First-principles data

Cd2PCl (R3m) by PET-OMat-S (machine-learned potential) => volume 29.5 Å³/atom
Li2TaNbO6 (I4mm), +1.5% biaxial strain in the (001) plane by PBEsol => lattice constant a 5.603 Å, lattice constant c 7.973 Å, density 5.091 g/cm³, mean distance to the nearest neighbour 1.941 Å, shortest distance from Li to its first shell of neighbours 2.091 Å, longest distance from Li to its first shell of neighbours 2.091 Å
ordered Hf0.2Zr0.8N (R-3m) by PBE => lattice constant a 3.241 Å, lattice constant c 39.72 Å, density 8.456 g/cm³, mean distance to the nearest neighbour 2.280 Å, shortest distance from Zr to its first shell of neighbours 2.288 Å, longest distance from Zr to its first shell of neighbours 2.328 Å
ordered W0.25Mo0.75Te2 (Imm2), +1% biaxial strain in the (010) plane by rev-vdW-DF2 => theoretical band gap 0.68 eV
brookite TiO2 (Pbca) by RPBE => mean electron effective mass 1.59 m_e; vs measured: TiO2 (anatase, I41/amd): electron mass = 1 m_e (approximate)
WS3 (Pm-3m) by PET-OMAD-S (machine-learned potential) => lowest optical phonon at the zone centre (negative if imaginary) 34.94 cm⁻¹
LaBi (Fm-3m) by revPBE => density of states within about 0.2 eV of the Fermi level 0.135 states/eV per atom
PtZrSi (F-43m), -1% biaxial strain in the (001) plane by PBE => volume 19.0 Å³/atom; vs measured: unstrained PtZrSi (Pnma): volume = 16.17 Å³/atom (295 K, diffraction)
CO2 (P6322) by PBEsol => density 2.796 g/cm³, mean distance to the nearest neighbour 1.378 Å, lattice constant a 4.072 Å, lattice constant c 7.279 Å, mean distance from the C site to its 4 nearest neighbours 1.385 Å; vs measured: CO2 (solid, Pa-3): density = 1.594 g/cm³ (173 K)
AlGa2AsSb2 (Imm2) by PBE => formation energy -0.23 eV/atom
Ti2ZrHfO8 (Pmmm), +1% biaxial strain in the (001) plane by PBE => longest distance from O to its first shell of neighbours 2.149 Å, strain normal to the (001) plane -0.378 %
TlCr8O13 (R-3) by PBE+U => lattice constant a 7.840 Å, lattice constant c 14.09 Å
CrTiC2 (R-3m), -0.8% biaxial strain in the (0001) plane by PBEsol => strain normal to the (0001) plane 0.494 %
ordered Mg0.75Zn0.25O (P4/mmm), -3.6% uniaxial strain along [001], other dimensions held by PBE => lowest optical phonon at the zone centre (negative if imaginary) 147.3 cm⁻¹, mean electronic relative permittivity 3.596
WZnBa2O6 (Fm-3m), +2.4% uniaxial strain along [110], other dimensions held by PBEsol => static dielectric constant 38.5; vs measured: unstrained WZnBa2O6 (Fm-3m): static permittivity = 28.1 (ceramic, at 8 GHz, sintered at 1340 C)
Ru2Ni (P-3m1) by PET-OMat-S (machine-learned potential) => bulk modulus 247 GPa